Computed values

Formula  Space group  Functional  Remark  Result  observed
Be₂Ge₂As₃P  C2  r2SCAN  -  high-frequency dielectric constant ε∞ 10.7; ionic dielectric constant ε_ion 1.10; n 3.28; birefringence magnitude 0.062; normal-incidence reflectivity from ε∞ 0.284; αel 28.0 Å³ per formula unit  -
Sr3CoInO6  R-3c  r2SCAN+U  -  high-frequency dielectric constant ε∞ 4.27; ionic dielectric constant ε_ion 7.84; n 2.07; birefringence magnitude 0.173; normal-incidence reflectivity from ε∞ 0.121; αel 18.3 Å³ per formula unit  -
La₂O₄  Amm2  r2SCAN  -  high-frequency dielectric constant ε∞ 4.09; ionic dielectric constant ε_ion 12.2; n 2.02; birefringence magnitude 0.122; normal-incidence reflectivity from ε∞ 0.114; αel 11.3 Å³ per formula unit  -
AlAuHf  F4̄3m  HSE06  -  high-frequency dielectric constant ε∞ 17.1; n 4.13; birefringence magnitude 0.000; normal-incidence reflectivity from ε∞ 0.372; αel 12.3 Å³ per formula unit  -
W₂Ta₂O₁₁  R3̄m  HSE06  -  high-frequency dielectric constant ε∞ 3.76; n 1.94; birefringence magnitude 0.099; normal-incidence reflectivity from ε∞ 0.102; αel 26.3 Å³ per formula unit  -
gamma-B  -  HSE06  -  high-frequency dielectric constant ε∞ 10.1; n 3.19; birefringence magnitude 0.741; normal-incidence reflectivity from ε∞ 0.273; αel 1.25 Å³ per formula unit  B (R-3m): electronic permittivity = 6.5 (Kramers-Kronig analysis of EELS loss function); B (phase not stated): refractive index = 3.4
HgC₄N₃H₅Cl₂  P2₁/m  HSE06  -  high-frequency dielectric constant ε∞ 3.23; n 1.80; birefringence magnitude 0.139; normal-incidence reflectivity from ε∞ 0.081; αel 18.4 Å³ per formula unit  -
Li₂Na₂B₂O₅  Cmcm  HSE06  -  high-frequency dielectric constant ε∞ 2.39; n 1.54; birefringence magnitude 0.094; normal-incidence reflectivity from ε∞ 0.046; αel 8.24 Å³ per formula unit  -
RhBiSrO₆  P3̄1c  HSE06  -  high-frequency dielectric constant ε∞ 6.97; n 2.64; birefringence magnitude 1.063; normal-incidence reflectivity from ε∞ 0.203; αel 21.3 Å³ per formula unit  -
Tl2Cr2O7  P-1  r2SCAN  -  high-frequency dielectric constant ε∞ 4.21; ionic dielectric constant ε_ion 9.31; n 2.05; birefringence magnitude 0.168; normal-incidence reflectivity from ε∞ 0.119; αel 22.8 Å³ per formula unit  -
Ag₅LaF₈  I4̄m2  r2SCAN  has imaginary modes  high-frequency dielectric constant ε∞ 3.29; ionic dielectric constant ε_ion 7.52; n 1.82; birefringence magnitude 0.007; normal-incidence reflectivity from ε∞ 0.084; αel 22.1 Å³ per formula unit  -
Sc₂Se₃  C2/m  r2SCAN  -  high-frequency dielectric constant ε∞ 8.45; ionic dielectric constant ε_ion 14.1; n 2.91; birefringence magnitude 0.113; normal-incidence reflectivity from ε∞ 0.238; αel 20.6 Å³ per formula unit  -
CaHfGe2O7  C2  r2SCAN  -  high-frequency dielectric constant ε∞ 3.36; ionic dielectric constant ε_ion 13.2; n 1.83; birefringence magnitude 0.033; normal-incidence reflectivity from ε∞ 0.086; αel 15.4 Å³ per formula unit  -
cubic Hf₃N₄  I4̄3d  r2SCAN  -  high-frequency dielectric constant ε∞ 10.1; ionic dielectric constant ε_ion 30.9; n 3.18; birefringence magnitude 0.000; normal-incidence reflectivity from ε∞ 0.272; αel 13.5 Å³ per formula unit  -
CrLiRbO₄  P31c  r2SCAN  -  high-frequency dielectric constant ε∞ 2.69; ionic dielectric constant ε_ion 3.00; n 1.64; birefringence magnitude 0.010; normal-incidence reflectivity from ε∞ 0.059; αel 9.85 Å³ per formula unit  -
AlPS₄  P4̄2c  r2SCAN and r2SCAN+rVV10  -  high-frequency dielectric constant ε∞ 4.14; ionic dielectric constant ε_ion 1.31; n 2.04; birefringence magnitude 0.040; normal-incidence reflectivity from ε∞ 0.116; αel 17.7 Å³ per formula unit  -
AgYTeSe  P2₁  r2SCAN and r2SCAN+rVV10  -  high-frequency dielectric constant ε∞ 8.98; ionic dielectric constant ε_ion 8.49; n 3.00; birefringence magnitude 0.139; normal-incidence reflectivity from ε∞ 0.249; αel 18.5 Å³ per formula unit  -
La₂NTeF  I4̄m2  HSE06  -  high-frequency dielectric constant ε∞ 6.62; n 2.57; birefringence magnitude 0.143; normal-incidence reflectivity from ε∞ 0.194; αel 17.8 Å³ per formula unit  -
Pb₂TiO₇Se₂ClF  P2₁  r2SCAN  -  high-frequency dielectric constant ε∞ 4.26; ionic dielectric constant ε_ion 25.1; n 2.06; birefringence magnitude 0.208; normal-incidence reflectivity from ε∞ 0.120; αel 28.0 Å³ per formula unit  -
zinc-blende GaAs  F-43m  r2SCAN  -  high-frequency dielectric constant ε∞ 11.6; ionic dielectric constant ε_ion 1.96; n 3.41; birefringence magnitude 0.000; normal-incidence reflectivity from ε∞ 0.299; αel 8.47 Å³ per formula unit  electronic permittivity = 10.9 (cubic), refractive index = 3.3 (below the gap)
GaLa₅Se₈  I4̄  HSE06  -  high-frequency dielectric constant ε∞ 8.63; n 2.94; birefringence magnitude 0.046; normal-incidence reflectivity from ε∞ 0.242; αel 63.8 Å³ per formula unit  -
Se₂O₅  P2₁/c  HSE06  -  high-frequency dielectric constant ε∞ 3.22; n 1.80; birefringence magnitude 0.298; normal-incidence reflectivity from ε∞ 0.081; αel 10.8 Å³ per formula unit  -
Y2MgZrO6  P21/c  HSE06  -  high-frequency dielectric constant ε∞ 3.90; n 1.98; birefringence magnitude 0.051; normal-incidence reflectivity from ε∞ 0.107; αel 14.3 Å³ per formula unit  -
BaMn₃C₄O₁₂  R32  r2SCAN+U and HSE06  has imaginary modes  high-frequency dielectric constant ε∞ 2.89; n 1.70; birefringence magnitude 0.180; normal-incidence reflectivity from ε∞ 0.067; αel 21.8 Å³ per formula unit; frequency of the highest polar LO mode 1595 1/cm  -
BiBa₃NaO₆  R3̄c  HSE06  -  high-frequency dielectric constant ε∞ 3.76; n 1.94; birefringence magnitude 0.040; normal-incidence reflectivity from ε∞ 0.102; αel 21.8 Å³ per formula unit  -
CaFeV(P2O7)2  P1  HSE06  -  high-frequency dielectric constant ε∞ 2.90; n 1.70; birefringence magnitude 0.062; normal-incidence reflectivity from ε∞ 0.067; αel 24.3 Å³ per formula unit  -
Ca₃MgFe₂C₆O₁₈  P1̄  r2SCAN+U and HSE06  -  high-frequency dielectric constant ε∞ 2.76; ionic dielectric constant ε_ion 5.13; n 1.66; birefringence magnitude 0.192; normal-incidence reflectivity from ε∞ 0.062; αel 28.7 Å³ per formula unit  -
Sc₂BiSbO₈  Cmmm  r2SCAN  -  high-frequency dielectric constant ε∞ 4.78; ionic dielectric constant ε_ion 10.5; n 2.19; birefringence magnitude 0.214; normal-incidence reflectivity from ε∞ 0.139; αel 19.7 Å³ per formula unit  -
CaSbO₃  R3  r2SCAN  has imaginary modes  high-frequency dielectric constant ε∞ 4.31; n 2.08; birefringence magnitude 0.198; normal-incidence reflectivity from ε∞ 0.122; αel 8.73 Å³ per formula unit; frequency of the highest polar LO mode 707 1/cm  -
VBaF₅  P2₁2₁2₁  HSE06  -  high-frequency dielectric constant ε∞ 2.40; n 1.55; birefringence magnitude 0.030; normal-incidence reflectivity from ε∞ 0.046; αel 7.62 Å³ per formula unit  -
Ta₂Sr₄O₉  P6₃/m  HSE06  -  high-frequency dielectric constant ε∞ 3.29; n 1.81; birefringence magnitude 0.096; normal-incidence reflectivity from ε∞ 0.084; αel 24.3 Å³ per formula unit  -
FeCs₃Br₅  I4/mcm  HSE06  -  high-frequency dielectric constant ε∞ 2.88; n 1.70; birefringence magnitude 0.019; normal-incidence reflectivity from ε∞ 0.067; αel 31.5 Å³ per formula unit  -